Simulation summary

When Ag3FO4S in P-43m is calculated with TM, the V/N is 13.6 Å^3/atom.
We ran MACE-MPA-0+D3(BJ) (machine-learned potential) on beryllium oxide (BeO) in P4_2/mnm (uniaxial strain ε = +3% along [100]) and found that its V/N is 7.2 Å^3/atom. In the lab, unstrained BeO (P42/mnm) shows a volume of 6.97 Å³/atom (diffraction).